Calculated properties

Au₂Cu₈Ge (110) in C2/m, monoclinic, 9.6 Å film
functional: DFT (LDA)
DOS within ~0.2 eV of E_F: 0.386 states/eV per atom

CsKNiC₄N₄ in C2/c, monoclinic, Va(N)⁰ (site 1 of 2), 44-atom cell
functional: DFT (LDA)
net magnetic moment of the simulation cell (spin only): 1 μ_B
maximum site-projected spin moment: 0.546 μ_B

InAlSe₂ (110) in P1̄, triclinic, 14.1 Å film
functional: HISS
computed energy gap: 1.52 eV

SrCuO2 in Cmcm, (100) surface, 5.4 Å film
functional: DFT (PBEsol)
work function: 2.94 eV

clausthalite (PbSe)
functional: r2SCAN+rVV10
a-axis length: 6.140 Å
experimental value: a = 6.117 Å (NaCl type, 300 K)

Al₃In₂GaN₂As₄ in Cm, monoclinic
functional: vdW-DF
remark: doubtful: it includes the strain energy of another functional's geometry
mixing energy relative to In₅GaN₂As₄ and Al₅GaN₂As₄ in the Cm structure: 61.75 meV per atom

Ca₄Ga₂Al (0001) in R3̄m, rhombohedral, 16.7 Å film
functional: DFT (PBEsol)
computed energy gap: 0.00 eV

HfTiSi₄ in F222, orthorhombic
functional: PET-OMAD-S (machine-learned potential)
G_Hill: 90.99 GPa
isotropic Young's modulus in the Voigt–Reuss–Hill (VRH) scheme: 222.5 GPa
ν (Hill average): 0.223
aggregate compressional wave velocity V_P: 6.364 km s⁻¹
isotropic aggregate V_S: 3.801 km s⁻¹
elastic-constant Debye temperature T_D: 509.1 K

BaSr₂RhO₅ (010) in Immm, orthorhombic, 11.9 Å film
functional: DFT (PBEsol)
DOS within ~0.2 eV of E_F: 0.361 states/eV per atom
spin polarization P close to the Fermi level: -31.53 %
maximum site-projected spin moment: 0.673 μ_B

A15 Nb₃In
functional: r2SCAN+rVV10
DOS within ~0.4 eV of E_F: 1.240 states/eV per atom

MgNiAu6 in P4/mmm, neutral Mg-on-Au antisite (site 1 of 2), 32-atom cell, from the pure elements
functional: DFT (LDA)
remark: doubtful: it includes the strain energy of another functional's geometry
energy of formation: -1.09 eV

TiCoNiGa in F4̄3m, cubic
functional: DFT (r2SCAN)
remark: doubtful: it includes the strain energy of another functional's geometry
formation energy per atom: -0.55 eV atom⁻¹

InGa₃N₄ in R3m, rhombohedral, Va(Ga)⁰ (site 1 of 3), 32-atom cell
functional: hybrid DFT (HSE06)
average outward movement of the atoms coordinating the defect site: 0.239 Å
largest displacement of a host atom: 0.243 Å

Pb₄CdS₅ in Immm, orthorhombic, Pb(S)⁰ (site 1 of 3), 30-atom cell, from the pure elements
functional: DFT (LDA)
remark: doubtful: it includes the strain energy of another functional's geometry
energy of formation: 3.06 eV

K₂OsBr₆ (001) in C2/m, monoclinic, 11.9 Å film
functional: vdW-DF-C09
DOS within ~0.2 eV of E_F: 0.658 states/eV per atom
spin polarization P close to the Fermi level: -99.52 %
maximum site-projected spin moment: 1.306 μ_B

WMoSSe₃ in P2/m, monoclinic, nanosheet, 1 layer
functional: rVV10
m_e*: 0.48 mₑ

Na₂CdSnS₄ in I4̄, tetragonal, Li(Na) (site 2 of 2), 1 in 8
functional: hybrid DFT (HSE06)
substitutional energy: 0.06 eV

Cs₄Rb₄ZnHgBi₄ in C2/m, monoclinic
functional: hybrid DFT (HSE06)
density: 4.252 g/cm³
average nearest-neighbor distance ⟨d_NN⟩: 3.379 Å
a-axis length: 21.55 Å
unit-cell edge length b: 6.478 Å
unit-cell edge length c: 11.23 Å
interaxial angle β in the conventional cell: 100.1 deg

AgCu₉ in P4/m, tetragonal
functional: DFT (PBEsol)
DOS within ~0.2 eV of E_F: 0.291 states/eV per atom

TlHgCl3 in Pnma, (001) surface, 13.9 Å film
functional: HISS
computed lowest direct bandgap: 4.283 eV
experimental value: bulk TlHgCl3 (Pnma): band gap 2.74 eV (single crystal, 292 K, optical absorption edge)

Lu₂Cu₂Co₂AsP₃ in C2, monoclinic
functional: SevenNet-l3i5 (machine-learned potential)
G_Hill: 38.68 GPa
isotropic Young's modulus in the Voigt–Reuss–Hill (VRH) scheme: 105.5 GPa
highest Gamma-point phonon wavenumber of the calculated cell: 386.2 cm⁻¹
mixing energy relative to LuCuCoP₂ and LuCuCoAs₂ in the I4̄m2 structure: 0.696 meV per atom
ν (Hill average): 0.364
aggregate compressional wave velocity V_P: 4.556 km s⁻¹

Ni₃Au₃InSn₅ in P3m1, trigonal, Va(Au)⁰ (site 1 of 3), 36-atom cell
functional: mBEEF
DOS within ~0.4 eV of E_F: 0.444 states/eV per atom

Ga₂AlN₂As in Pm, monoclinic, Va(N)⁰ (site 1 of 4), 24-atom cell, from the pure elements
functional: mBEEF
remark: doubtful: it includes the strain energy of another functional's geometry
energy of formation: 2.25 eV

TaMo₂S₆, Va(Mo)⁰ (site 1 of 2) in a sheet, 27-atom cell, from the pure elements
functional: SevenNet-l3i5 (machine-learned potential)
energy of formation: 4.57 eV

Na₂Li₂IrO₄ (001) in C2/m, monoclinic, 18.0 Å film
functional: r2SCAN+rVV10
work function: 2.62 eV

AuCu2SiS4 in I-42m, (100) surface, 5.4 Å film
functional: hybrid DFT (HSE06)
DOS within ~0.2 eV of E_F: 0.746 states/eV per atom

ZnInPSe in R3m, rhombohedral
functional: DFT (PBEsol)
a-axis length: 4.090 Å
unit-cell edge length c: 19.93 Å
density: 5.007 g/cm³
average nearest-neighbor distance ⟨d_NN⟩: 2.416 Å
mean Zn–neighbor distance (4 nearest neighbors): 2.459 Å

Ta₃Ir₅ in Cmmm, orthorhombic
functional: HISS
DOS within ~0.4 eV of E_F: 0.455 states/eV per atom

Y₂ZrN₃ in I4/mmm, tetragonal, Va(Zr)⁰, 30-atom cell
functional: DFT (r2SCAN)
DOS within ~0.4 eV of E_F: 0.110 states/eV per atom

MgTi2Sn in P4/mmm
functional: PET-MAD-S 1.6 (machine-learned potential)
bulk elastic modulus: 90 GPa

Pd₂Au₃CuSn₆ (110) in C2/m, monoclinic, 4.1 Å film
functional: hybrid DFT (HSE06)
computed energy gap: 0.00 eV

Sc₅Se₄S (010) in Immm, orthorhombic, 5.3 Å film
functional: hybrid DFT (HSE06)
DOS within ~0.2 eV of E_F: 0.380 states/eV per atom